1. TaTeSe (P6₃mc): r2SCAN+D4 (remark: the magnetic order is undecided) total magnetic moment per atom 0.26 μB per atom
2. GeH₃I (Cmc2₁): rev-vdW-DF2 volumetric mass density 3.38 g/cm³, formation energy ΔEcp relative to the most competing phases 125 meV/atom
3. Eu2Si (Pnma): r2SCAN meta-GGA modulus of elasticity in shear 16 GPa, modulus of elasticity in tension 41 GPa
4. HfIr₂Zn (Fm3̄m): r2SCAN meta-GGA atomic volume 15.4 Å³ per atom
5. Ti₆Ni₇Al₁₆ (Fm3̄m): r2SCAN meta-GGA volumetric mass density 4.65 g/cm³, formation energy ΔEcp relative to the most competing phases -29 meV/atom, cohesive energy of the solid 4.68 eV/atom, total density of states (TDOS) at EF 0.35 per eV per atom
6. AcCdInO₄ (C2/c): r2SCAN meta-GGA volumetric mass density 7.74 g/cm³, formation energy ΔEcp relative to the most competing phases 51 meV/atom, cohesive energy of the solid 4.92 eV/atom
7. 4H-SrMnO3 (P63/mmc): r2SCAN+U+rVV10 fit to orders magnon bandwidth W from a fit to the energies of magnetic configurations 46 meV, Curie-Weiss temperature from energy mapping -320 K, spin-wave speed c from a spin model fitted to the energies of magnetic orderings 13.8 km s⁻¹
8. Nb₂Ni₃ZnSn₃ (I4̄m2): r2SCAN meta-GGA volumetric mass density 8.20 g/cm³, formation energy ΔEcp relative to the most competing phases 26 meV/atom, cohesive energy of the solid 4.48 eV/atom, total density of states (TDOS) at EF 0.16 per eV per atom
9. MnAlB (Cmcm): r2SCAN meta-GGA stabilisation energy of non-collinear magnetic order with respect to the lowest-energy collinear order 0.0 meV per magnetic atom, energy gain of noncollinear order at fixed geometry 0.0 meV per magnetic atom, energy gain of noncoplanar order over the lowest coplanar or collinear state 0.0 meV per magnetic atom, energy gain ΔE of the lowest spin order identified, collinear or noncollinear, vs. the candidate's own order 0.0 meV per magnetic atom, net magnetic moment per magnetic atom with unconstrained spin directions 0.00 Bohr magnetons, μ₀M (noncollinearity allowed) 0.00 T
10. Ti₄Nb₅Cu (R3̄m): r2SCAN meta-GGA total magnetic moment per atom 0.00 μB per atom
11. TlRuF₆ (R3̄m): r2SCAN meta-GGA volumetric mass density 5.40 g/cm³, formation energy ΔEcp relative to the most competing phases -60 meV/atom, cohesive energy of the solid 3.79 eV/atom
12. zinc metavanadate (I4/mmm): r2SCAN meta-GGA volumetric mass density 1.80 g/cm³, cohesive energy of the solid 5.40 eV/atom; vs lab value: ZnV2O6 (C2): density = 4.35 g/cm³
13. CaCuN (P4/mmm): r2SCAN+rVV10 calculated band gap 0.00 eV
14. sodium hydroxide (P6₃/m): DFT (PBE) total magnetic moment per atom 0.00 μB per atom
15. Ba₆GeN₃ (P6₃/m): r2SCAN meta-GGA largest atom-resolved magnetic moment 0.53 Bohr magnetons, μ_0M_s 0.00 T, magnitude of the spin polarisation of the Fermi-level density of states 0.0 %, energy advantage of parallel spin alignment over the best alternative arrangement -1.1 meV per magnetic atom
16. Ti2AgSi (P4/mmm): r2SCAN meta-GGA total magnetic moment per atom 0.00 μB per atom
17. HfZr₂B₆ (P6/mmm): r2SCAN meta-GGA incompressibility 248 GPa
18. lithium orthotantalate (P2/c): r2SCAN meta-GGA volumetric mass density 5.93 g/cm³, cohesive energy of the solid 5.71 eV/atom
19. Mg₂FeNi₅B₂ (P4/mbm): r2SCAN meta-GGA volumetric mass density 6.43 g/cm³, formation energy ΔEcp relative to the most competing phases 45 meV/atom, cohesive energy of the solid 4.63 eV/atom, total density of states (TDOS) at EF 0.48 per eV per atom
20. PbS2 (I4/mcm): r2SCAN+rVV10 atomic volume 23.4 Å³ per atom
21. RbBi₂F₇ (P1): r2SCAN+rVV10 total magnetic moment per atom 0.00 μB per atom
22. Cs₂CoCl₆ (Fm3̄m): r2SCAN+U largest atom-resolved magnetic moment 0.13 Bohr magnetons, μ_0M_s 0.04 T, magnitude of the spin polarisation of the Fermi-level density of states 98 %, energy advantage of parallel spin alignment over the best alternative arrangement 6 meV per magnetic atom
23. zinc-blende ZnSe: r2SCAN+rVV10 atomic volume 22.4 Å³ per atom; vs lab value: volume = 22.55 Å³/atom (diffraction)
24. sodium gallium hydride (Cmcm): HSE06 hybrid DFT calculated band gap 5.93 eV